DFT results

| compound | symmetry | observed | method | result |
|---|---|---|---|---|
| wurtzite-stannite Cu2CdGeS4 | - | band gap 2.04 eV (powder, external quantum efficiency edge) | GLLB-SC | theoretical minimum vertical band gap 1.723 eV |
| Ta4WC4 | I4/m, no. 87 | - | r2SCAN | calculated density 14.83 g/cc; average nearest-neighbor distance 2.147 Å; a 6.928 Å; lattice constant c 4.459 Å; average of the 4 shortest interatomic distances from the W site 2.180 Å |